Computed values

cesium strontium bromide in Pnma, orthorhombic
functional: DFT-r2SCAN
computed minimum direct energy gap: 5.069 eV

Ga<sub>2</sub>SeS in R3m, rhombohedral
functional: BLYP+D3(BJ)
computed minimum direct energy gap: 1.315 eV

MgZn<sub>3</sub>O<sub>4</sub> in P-4m2, tetragonal, (001) biaxial strain, ε = +3%
functional: N12-SX
computed minimum direct energy gap: 3.005 eV
observed: MgZn3O4 (alloy, P63mc): band gap 3.83 eV (film, optical absorption)

Al<sub>3</sub>P<sub>2</sub>As in Imm2, orthorhombic, (001) biaxial strain, ε = +0.8%
functional: DFT-PBEsol
computed minimum direct energy gap: 1.472 eV

chromium dioxide in R3m, rhombohedral
functional: HSE06+D3(BJ)
computed minimum direct energy gap: 2.074 eV

La<sub>2</sub>SeF<sub>2</sub>Cl<sub>2</sub> in R-3m, rhombohedral, +2.4% axial strain in the [1-100] direction
functional: DD-r²SCANH+SOC
computed minimum direct energy gap: 4.558 eV

Mg<sub>5</sub>S<sub>3</sub>Se<sub>2</sub> in I-4m2, tetragonal
functional: rMS-RPBEl
computed minimum direct energy gap: 3.472 eV

scheelite-type yttrium orthovanadate, -3% biaxial strain parallel to (100), zero out-of-plane strain
functional: AM05
computed minimum direct energy gap: 2.817 eV
observed: unstrained YVO4 (I41/amd): band gap 3.7 eV (phosphor host, Eu activated)